Na2Ni(PO4)F (P21/c): calculated and measured properties

Volume. Calculations give 11.42 Å³/atom with r2SCAN+U. Measurements give 11.46 Å³/atom (293 K, diffraction).